Computed values

Compound & Symmetry & Case & experimental value & Method & Remark & Result \\
\hline
V6CN5 & P2/m & +1% biaxial strain in the (001) plane & - & GGA-PBEsol & - & volume per atom 9 Å3/atom \\
CuAu-ordered Ga0.5Al0.5N & - & +1.5% biaxial strain in the (110) plane & - & GGA-PBEsol & - & volume per atom 11 Å3/atom \\
Na2Cu4S3 & C2/m & -2.4% biaxial strain in the (010) plane & unstrained Na2Cu4S3 (C2/m): volume = 16.50 Å³/atom (diffraction) & r²SCAN & - & volume per atom 16 Å3/atom \\
ordered PbSe0.125Te0.875 & C2/m & - & - & GFN1-xTB (tight binding) & without LO-TO splitting & top zone-centre optical mode 178 cm⁻¹ \\
NiAs-type TiAs & P6_3/mmc & - & - & GGA-PBE & - & N(E) within ~0.2 eV of E_F 0.853 states/eV per atom; orientationally averaged unscreened plasma frequency 3.305 eV; Drude ħω_p (ab-plane component) 2.873 eV; c-axis unscreened plasma energy 4.033 eV; ρ_0λ averaged over transport directions 13.53 10⁻¹⁶ Ω m²; ab-plane ρ × λ 17.55 10⁻¹⁶ Ω m² \\
In4AlGaAs2Sb4 & Cm & -0.5% biaxial strain in the (010) plane & - & GGA-PBEsol & - & lattice parameter a 7.595 Å; b 13.33 Å; c-axis length 7.597 Å; crystal density 5.473 g/cc; average nearest-neighbor distance 2.607 Å; shortest Al–neighbor distance in the first coordination shell 2.531 Å \\
ordered Hf0.5Ti0.5Ge & P2_1/m & - & - & SCAN & doubtful & N(E) within ~0.2 eV of E_F 0.242 states/eV per atom \\
SbFeO3 & R3c & +1% biaxial strain in the (0001) plane, other dimensions held & - & revTPSS & - & calculated VBM–CBM gap 1.2 eV \\